DFT results

SnPb₂S₃ in Immm, orthorhombic, input structure: Imm2 by RPA@r2SCAN (remark: doubtful: it includes the strain energy of another functional's geometry) => formation energy per atom -0.63 eV per atom
Al₃Zn₆Eu₃SiGe₂ in C2, monoclinic by PBEsol => mean Eu-site bond distance (CN = 16) 3.279 Å
CdK₂Cl₄ in C2/m, monoclinic by r2SCAN => m_e* 0.46 m₀
Ni₆CoW in P4/mmm, tetragonal by PET-OMat-S (machine-learned potential) => lowest ω_opt(Γ) (< 0 if imaginary) 134.4 cm-1
CuSrO₂ in Cmcm, orthorhombic, +2% axial strain in the [010] direction by r2SCAN+rVV10 => net magnetic moment μ 0.25 Bohr magnetons per atom
Ni₃Ti in Pmmn, orthorhombic by r2SCAN => volume per atom 11.5 Å³/atom [measured: Ni3Ti (P63/mmc): volume 11.67 Å³/atom (diffraction)]
MgZnO2 in R-3m by PBEsol => relative energy vs. the Pna21 polymorph -0.29 meV per atom
Cu₂La₂S₅ in P4₂/m, tetragonal by PBEsol+U+SOC => theoretical bandgap 0.00 eV
CdAg₆Ge in P4/mmm, tetragonal by PET-OMat-S (machine-learned potential) => elastic constant C44 27.90 GPa, Poisson's ratio (Hill) 0.413
AlInB₂N₄ in P3m1, trigonal by HSE06 => volume per atom 9.2 Å³/atom
Hg₃CdSTe₃ in Pmm2, orthorhombic by r2SCAN => formation energy per atom -0.29 eV per atom
ordered Sn₀.₇₅Ge₀.₂₅O₂ in Pmmm, orthorhombic, -1% biaxial strain parallel to (010) by rigid-ion Morse (force field) => strain energy E_s 3.658 meV per atom, mean in-plane stress σ_∥ (positive = tensile) -5.261 GPa
C6H5NTe3 in P21/m, at 1 GPa by r2SCAN (remark: doubtful) => DOS within ~0.4 eV of E_F 0.124 states/eV per atom
Au₂InSb₃ in Imm2, orthorhombic by PBEsol => volume per atom 27.3 Å³/atom
Zn₃Mg₃Se₄Te₂ in P3m1, trigonal by PBEsol => elastic constant C13 32.17 GPa, elastic constant C33 89.30 GPa, elastic constant C44 13.20 GPa, Poisson's ratio (Hill) 0.341, polycrystalline longitudinal sound velocity 4.072 km s⁻¹, transverse sound velocity v_t of the polycrystalline aggregate 1.998 km s⁻¹
gahnite (Al₂ZnO₄), +1.5% [001]/[110] shear strain by G0W0+BSE => n(589 nm) with excitonic effects 1.781 [measured: unstrained Al2ZnO4 (spinel, Fd-3m): refractive index 1.805 (at 589 nm, artificial)]
YFe2GeP in I4mm by v2-sregTM => DOS within ~0.2 eV of E_F 0.545 states/eV per atom
Co4PdPt in Cm by PBEsol+DMFT => theoretical bandgap 0.00 eV
C₁₄H₁₆Cu₂N₈S₄ in P1̄, triclinic by r2SCAN+D3(BJ) (remark: without LO-TO splitting) => ω_max(Γ) 3621 cm-1
Cu4Ag2PdIn3Sn2 in Pm, +3% uniaxial strain along [001] by GAM => DOS within ~0.4 eV of E_F 0.350 states/eV per atom
AgIr in Pm3̄m, cubic by PBEsol (remark: without LO-TO splitting) => ω_max(Γ) 211 cm-1
InRu₄Nb₃ in R3̄m, rhombohedral by PBEsol => DOS within ~0.2 eV of E_F 1.009 states/eV per atom, G_VRH 37.63 GPa, modulus of elasticity (Hill average) 107.1 GPa, elastic constant C11 337.4 GPa, elastic constant C12 195.1 GPa, elastic constant C13 171.1 GPa
Al5NAs2Bi2 in R3m by rev-vdW-DF2 => DOS within ~0.2 eV of E_F 0.181 states/eV per atom
ZrAl₂PbO₆ in Amm2, orthorhombic by HSE06+BSE => ground-state direct-exciton binding energy 0.745 eV, lowest dipole-allowed exciton energy 3.999 eV, reflectivity at 589 nm 14.29 %, refractive index at 589 nm 2.216
GdSCl in P4/nmm, tetragonal by r2SCAN => net magnetic moment μ 2.33 Bohr magnetons per atom
perovskite RuYO₃ by SevenNet-0 (machine-learned potential) => bulk elastic modulus 161 GPa
Mn3Cr5 in Im-3m by AM05 => DOS within ~0.2 eV of E_F 1.517 states/eV per atom
Al₂SSe₂ in Immm, orthorhombic by PET-OMat-S (machine-learned potential) (remark: without LO-TO splitting) => ω_max(Γ) 355 cm-1
Ru3Si in Fm-3m by LDA => DOS within ~0.2 eV of E_F 1.700 states/eV per atom, avg. Fermi velocity v_F 2.016 10⁵ m/s, spin polarization near the Fermi level 6.67 %, maximum local spin moment 0.507 μ_B
Sr2TeSe in P4/mmm by SCAN0 => theoretical minimum vertical band gap 2.454 eV
Al₂ZnSe₂S₂ in P4̄, tetragonal by PET-OMat-S (machine-learned potential) => formation energy per atom -0.92 eV per atom
SnZnMg in P6₃/mmc, hexagonal by r2SCAN => formation energy per atom 0.00 eV per atom